compound & space group & functional & volume [Å³/atom] & lab value \\
\hline
VTaNb2C4 & #119 & PET-OMAD-S (machine-learned potential) & 10.5 & - \\
B2NAs & #115 & PET-OMAD-S (machine-learned potential) & 9.5 & - \\
RuWN & P4/nmm & GGA-PBEsol & 11.4 & - \\
tetragonal TlInTe2 & #140 & DFT-LDA & 30.9 & volume = 32.38 Å³/atom (diffraction) \\